DFT results

compound; space group; case; experimental value; method; average volume per atom [Å3/atom]
Cd4Zn4Se7Te; P3m1; -; -; GGA-PBEsol; 26
Cd4Zn2S3Te3; Cm, #8; (001) biaxial strain, ε = +1%; -; Stillinger-Weber (force field); 27
Pb3Te2Br2; C2/m; +0.75% biaxial strain in the (001) plane; -; PET-MAD-S 1.6 (machine-learned potential); 39
RbHgTlCl6; P312; -; -; r²SCAN; 33
ScTa2Ga4; I4/mmm, #139; (001) biaxial strain, ε = -0.75%; -; LDA+SOC; 16
SrInAlF6; P312, #149; -; -; GGA-PBEsol; 18
WCl3Br; C2/m, #12; at 1.5 GPa; -; r2SCAN+D3(BJ); 23
Ba3Cr2O8; R-3m, #166; (10-10) biaxial strain, ε = +0.75%; unstrained Ba3Cr2O8 (R-3m): volume 15.74 Å³/atom (diffraction); LDA; 15
Sc8Pt4Cu2ZnCd; P2/m, #10; (001) biaxial strain, ε = -0.8%; -; r²SCAN; 18
As; P4_2/mnm, #136; -; As (R-3m): volume 21.52 Å³/atom (299 K, diffraction); PBEsol+D3; 20
Cd3HgS2Se2; R3m, #160; -; -; r²SCAN; 27
Mg3OSe2; Immm, #71; -; -; TPSS; 17
Ga7NP3As3; R3m, #160; -; -; r²SCAN; 20
Cs2ScCl5; P4/mmm, #123; -; -; BLYP; 41
CTe2; R-3m, #166; -; -; rVV10; 35
TaAs; Pnma, #62; -; -; PET-OMAD-S (machine-learned potential); 17
Tl3AsS3; R3m, #160; (0001) biaxial strain, ε = -0.8%; unstrained Tl3AsS3 (R3m): volume 26.41 Å³/atom (diffraction); GGA-PBEsol; 25
RhPt2Cu4Ni; I4/mmm; -; -; GGA-PBEsol; 13
CoAg2Cu3Sn6; P3m1, #156; -; -; MACE-MPA-0 (machine-learned potential); 20
C2H6Hg; P2_1/c, #14; at 0.5 GPa; -; PBEsol+D3(BJ); 9
InGa4P4Sb; Imm2, #44; (001) biaxial strain, ε = -2%; -; GFN1-xTB (tight binding); 24
In2AlGaSe6; P1; +1.5% uniaxial strain along [001]; -; SevenNet-0 (machine-learned potential); 29
Mg2ZnO3; P-3m1, #164; -; -; GGA-PBEsol; 9
SrRh2SiGe; I4mm, #107; -; -; HSE; 18